First-principles data

| Compound | Space group | System | Method | Remark | Result | expt. |
|---|---|---|---|---|---|---|
| HfGeSi₂O₈ | I4̄m2 | biaxial ε_∥ = -1.6%, (001) plane | BLYP | - | calculated smallest direct gap 1.157 eV | - |
| BAs | P3m1 | - | rev-vdW-DF2 | - | volume 18.3 Å³ per atom | BAs (F-43m): volume 13.63 Å³/atom (diffraction) |
| Cr₂OSe | P4̄m2 | ISPIN = 1 | LDA | - | density of states within about 0.4 eV of the Fermi level 1.190 states/eV per atom | - |
| CrSSe | P3m1 | - | PBEsol | - | density of states within about 0.2 eV of the Fermi level 0.574 states/eV per atom; mean Fermi velocity 3.332 10⁵ m/s; spin polarisation near the Fermi level 75.76 %; largest spin moment on one atom 2.252 μB | - |
| B₂NP | R3m | biaxially strained by +2% in the (0001) plane, cell otherwise fixed | LDA | - | lowest optical phonon at the zone centre (negative if imaginary) 293.1 cm⁻¹ | - |
| cubic perovskite CsHgF3 | Pm-3m | - | GW (G₀W₀@PBE) | - | calculated band gap 2.24 eV | - |
| WTeO₆ | R3̄ | biaxial ε_∥ = +1%, (0001) plane | PBE | - | static permittivity 36.9 | - |
| ZrNb₃O₈ | C222 | - | MACE-MPA-0 (machine-learned potential) | - | volume 13.3 Å³ per atom | - |
| SiO₂ | I4̄ | - | HSEsol | - | calculated band gap 7.46 eV | SiO2 (phase not stated): band gap 9.0 eV (indirect) |
| Ti₂SSe₂Te | P3m1 | biaxial ε_∥ = +1.5%, (0001) plane | rev-vdW-DF2 | - | calculated band gap 0.00 eV | - |
| ZrTi₃O₈ | Cmmm | +4.5% [100]/[010] shear strain | LDA | - | mean distance to the nearest neighbour 1.946 Å; shortest distance from O to its first shell of neighbours 1.918 Å; longest distance from O to its first shell of neighbours 2.061 Å | - |
| BSbO₄ | I4₁/amd | - | SevenNet-0 (machine-learned potential) | - | bulk modulus 199 GPa | - |
| Ti₄VCN₄ | Immm | biaxial ε_∥ = -1.6%, (001) plane | PBE | - | density of states within about 0.2 eV of the Fermi level 0.445 states/eV per atom | - |
| double perovskite Cs₂AgInBr₆ | - | - | PBE+D3 | doubtful: the k-mesh, or the interpolation on it, may be too coarse | shear modulus (Hill average) 10.51 GPa; Young's modulus (Hill average) 27.84 GPa; elastic constant C11 38.06 GPa; elastic constant C12 20.54 GPa | - |
| Pt₃S₂Se₄ | C2/m | biaxial ε_∥ = -0.8%, (001) plane | PET-MAD-S 1.6+D3(BJ) (machine-learned potential) | doubtful: it relaxed to a cell whose proportions differ from the given one's by over 8% | energy relative to the unstrained cell 1.250 meV/atom; mean in-plane stress, positive in tension -1.242 GPa | - |
| BiSb₃Se₂Te₄ | R3m | biaxial ε_∥ = -1.5%, (0001) plane | PBE+D3(BJ) | - | lattice constant c 59.80 Å; density 6.934 g/cm³; mean distance to the nearest neighbour 2.988 Å; shortest distance from Bi to its first shell of neighbours 3.028 Å; longest distance from Bi to its first shell of neighbours 3.058 Å; strain normal to the (0001) plane 1.657 % | - |
| Sn₂Ge₅Si | Pm | under uniaxial strain of +4.5% in the [100] direction | GFN1-xTB (tight binding) | - | energy relative to the unstrained cell 10.71 meV/atom; uniaxial stress, positive in tension 3.110 GPa | - |
| Al₃PAs₂ | P6₃mc | - | GFN1-xTB (tight binding) | - | elastic constant C44 24.82 GPa; Poisson's ratio (Hill average) 0.302; Vickers hardness (empirical estimate) 4.682 GPa; longitudinal speed of sound in a polycrystal 5.701 km/s; transverse speed of sound in a polycrystal 3.034 km/s; elastic Debye temperature 362.9 K | - |
| TiTaGe₂Si₂ | F222 | under uniaxial strain of -1.5% in the [100] direction | r²SCAN | - | lattice constant a 4.832 Å; lattice constant b 8.525 Å; lattice constant c 8.697 Å; density 7.977 g/cm³; mean distance to the nearest neighbour 2.568 Å; shortest distance from Si to its first shell of neighbours 2.547 Å | - |
| H₁₂CrN₄Cl₂I | C2/m | - | LAK | - | net moment 0.15 μB per atom | - |
| TiCoCu₂ | Pmmm | under uniaxial strain of +0.75% in the [100] direction | MACE-MPA-0 (machine-learned potential) | - | volume 12.8 Å³ per atom | - |
| ScNbO₄ | P4̄m2 | - | r²SCAN | - | volume 10.6 Å³ per atom | - |
| NiIn3 | P63/mmc | - | PBEsol | - | density 7.278 g/cm³; mean distance to the nearest neighbour 2.580 Å; lattice constant a 8.573 Å; lattice constant c 2.891 Å; shortest distance from Ni to another atom 2.580 Å | - |
| SnSrHf₂O₆ | Amm2 | - | PBE | doubtful | mean electron mass 1.11 electron masses | - |
| YScAl₂N₄ | Pmm2 | under uniaxial strain of -3% in the [100] direction | LDA | - | hole mass (harmonic mean over directions) 0.423 m_e; energy relative to the unstrained cell 13.91 meV/atom; uniaxial stress, positive in tension -14.39 GPa | - |
| zinc blende CuCl | - | biaxially strained by +1.5% in the (110) plane, cell otherwise fixed | CHGNet 0.3.0+D3(BJ) (machine-learned potential) | without LO-TO splitting | top optical phonon 132 cm⁻¹ | unstrained CuCl (F-43m): highest zone-centre phonon 166 cm⁻¹ (4.2 K, inelastic neutron scattering) |
| Ti5NbC3N3 | Cm | -0.8% uniaxial strain along [100] | r²SCAN | - | longest distance from C to its first shell of neighbours 2.175 Å; mean transverse strain 0.181 % | - |
| orthorhombic NiGe | Pnma | - | SevenNet-l3i5 (machine-learned potential) | - | volume 13.6 Å³ per atom | volume 13.40 Å³/atom (diffraction) |
| CdMnSeTe | Cm | under uniaxial strain of -1.5% in the [100] direction | PBEsol | - | longest distance from Cd to its first shell of neighbours 2.804 Å; mean transverse strain 0.522 % | - |
| V₂O₃ | R3̄m | - | TPSS | - | calculated band gap 0.00 eV | V2O3 (C2/c): band gap 0.6 eV (at an unstated temperature) |
| AgCuSn | I4mm | at 16 gigapascals | PBEsol | - | volume 15.3 Å³ per atom | - |
| AlGa₅Se₆ | - | free-standing 2D crystal, biaxially strained in plane by +0.75% | PBE | - | calculated band gap 1.78 eV | - |